Simulation summary

Crystal, Space group, System, measured, Theory, Remark, Result
zirconium titanate, "P-4m2, #115", -, -, DFT-PBEsol, -, mean atomic volume 10 A^3/atom
Ga2Sc5N7, "C2/m, #12", -, -, DFT-PBEsol, -, hole effective mass (harmonic mean over directions) 0.434 mₑ
BiSbSe3, -, sheet, -, DFT-r2SCAN, -, CBM effective mass 0.14 mₑ
ScInO3, "R32, #155", -, -, vdW-DF-cx, doubtful: it includes the strain energy of another functional's geometry, E_f -2.7 eV/atom
β-tridymite silicon dioxide, -, -, SiO2 (phase not stated): band gap = 9.0 eV (300 K), DFT-PBE, -, calculated bandgap 5.9 eV
Pt2Si, Pnnm, -, Pt2Si (I4/mmm): volume = 15.49 Å³/atom (diffraction), DFT-PBEsol, -, mean atomic volume 15 A^3/atom
zinc blende gallium(III) arsenide, -, +3% biaxial strain in the (001) plane, -, revPBE, -, energy relative to the unstrained structure 12.65 meV/atom; ⟨σ_∥⟩ (tension positive) 2.699 GPa
face-centered cubic hafnium, -, -, "Hf (P63/mmc): Poisson's ratio = 0.281 (single crystal, Hill average of measured single-crystal constants); Hf (hcp, P63/mmc): longitudinal speed of sound = 3671 m/s, or 3.671 km/s (293 K), transverse speed of sound = 2000 m/s; Hf (phase not stated): Debye temperature = 252 K (mostly from low-temperature calorimetry)", WC, -, second-order elastic constant C44 67.10 GPa; Voigt-Reuss-Hill Poisson ratio ν_VRH 0.313; v_L (polycrystal) 3.555 km s⁻¹; transverse sound velocity v_t of the polycrystalline aggregate 1.856 km s⁻¹; Debye temperature from elastic wave velocities 221.5 K
Hf2Ta3V2C7, R3m, -1.2% biaxial strain in the (0001) plane, -, MACE-MPA-0 (machine-learned potential), -, energy relative to the unstrained structure 6.243 meV/atom; ⟨σ_∥⟩ (tension positive) -7.734 GPa
CoMnF4, "P-4m2, #115", -, -, PBE+U, -, maximum atom-resolved spin moment 4.680 μB
Al5P2As3, "R3m, #160", +1% biaxial strain in the (0001) plane, -, DFT-r2SCAN, -, hole effective mass (harmonic mean over directions) 0.308 mₑ
CdSn5O6, -, sheet, -, PBE0@PBE, -, calculated smallest valence-to-conduction band gap at the same k-point 3.086 eV